First-principles data

We ran DFT-PBE on Li₂UN₂ (space group I4₁/amd, No. 141) and found that its formation enthalpy is -0.76 eV per atom.
We ran r²SCAN+U on LiV3O4 (space group P21) and found that its site magnetic moment (max.) is 2.11 Bohr magnetons, its saturation magnetisation μ_0M_s is 0.00 T and its energy of the lowest non-ferromagnetic order relative to the ferromagnetic state is -241 meV per magnetic atom.
We ran DFT-r2SCAN on NiOsP (space group Pnma, No. 62) and found that its magnetization M is 0.00 μB per atom.
When ScMn2Fe4Ga4Ge2 (space group Immm) is calculated with DFT-r2SCAN, the magnetization M is 0.93 μB per atom.
We ran DFT-PBE on CeRh₃B₂ (space group P6/mmm, No. 191) and found that its magnetization M is 0.11 μB per atom. Measurements on it find a saturation moment per atom of 0.0633 μB (approximate value).
We ran DFT-r2SCAN on CuFe(CO₃)₂ (space group R3̄, No. 148) and found that its calculated density is 4.22 g cm⁻³, its decomposition energy ΔEd (compound minus competing phases) is 12 meV/atom and its E_coh is 5.40 eV per atom.
We ran DFT-r2SCAN on Ti2Mo2C3P (space group P63/mmc) and found that its V/N is 11.2 Å^3/atom.
When Ag₂CuNbSe₄ (space group I4̄, No. 82) is calculated with DFT-HSE06, the computed smallest valence-to-conduction band separation at the same k-point is 1.33 eV.
When MnU2O6 (space group P42/mnm) is calculated with DFT-PBEsol, the calculated density is 8.43 g cm⁻³.
When HfClF₃ (space group P2₁/c, No. 14) is calculated with DFT-HSE06, the computed smallest valence-to-conduction band separation at the same k-point is 6.49 eV.
When Pb₃Eu₂Te₅ (space group I4/mmm, No. 139) is calculated with r²SCAN+rVV10, the formation enthalpy is -1.07 eV per atom.
We ran DFT-r2SCAN on Nb₄NiSi (space group P4/mcc, No. 124) and found that its bulk modulus B is 200 GPa.
When Fe₃Cl₈ (space group C2, No. 5) is calculated with DFT-r2SCAN, the magnetization M is 0.55 μB per atom.
When Ti₅Si₃O (space group P6₃/mcm, No. 193) is calculated with DFT-r2SCAN, the formation enthalpy is -1.31 eV per atom.
When PtAs₂ (space group Pa3̄, No. 205) is calculated with DFT-r2SCAN, the V/N is 18.1 Å^3/atom. In the lab, it shows a volume of 17.70 Å³/atom (diffraction).
When C₄O₂S₄ (space group P2₁/c, No. 14) is calculated with r²SCAN+D4, the V/N is 17.7 Å^3/atom. In experiments on it, the volume is 17.27 Å³/atom (293 K, diffraction).